Volume: calculated and measured

C4H8Cl4NOP (P21/c): calculated: r2SCAN+rVV10 12.17 Å³/atom | measured: 13.04 Å³/atom (298 K, diffraction)
K2VO2(PO4) (P21/c): calculated: r²SCAN 16.16 Å³/atom | measured: 16.20 Å³/atom (296 K, diffraction)
SrNb8O14 (Pbam): calculated: HSE06 12.17 Å³/atom; r²SCAN 12.31 Å³/atom; PBEsol 12.1 Å³/atom | measured: 12.34 Å³/atom (diffraction)
Mo2O4(P2O7) (Pnma): calculated: r²SCAN 14.18 Å³/atom; r2SCAN+U 14.17 Å³/atom | measured: 13.79 Å³/atom (diffraction)
CaTcO3 (Pnma): calculated: PBEsol 11.32 Å³/atom; r²SCAN 11.59 Å³/atom; PBE 11.77 Å³/atom | measured: 11.53 Å³/atom (4 K, diffraction); 11.56 Å³/atom (293 K, diffraction)
Na3P (P63/mmc): calculated: HSE06+D3 21.13 Å³/atom | measured: 23.32 Å³/atom (165 K, diffraction)
C6H5N3O2 (P212121): calculated: r2SCAN+rVV10 9.48 Å³/atom | measured: 10.03 Å³/atom (296 K, diffraction)
BaGe6 (Cmcm): calculated: PBEsol 23.35 Å³/atom; r²SCAN 23.09 Å³/atom; HSE06 23.96 Å³/atom | measured: 22.73 Å³/atom (293 K, diffraction)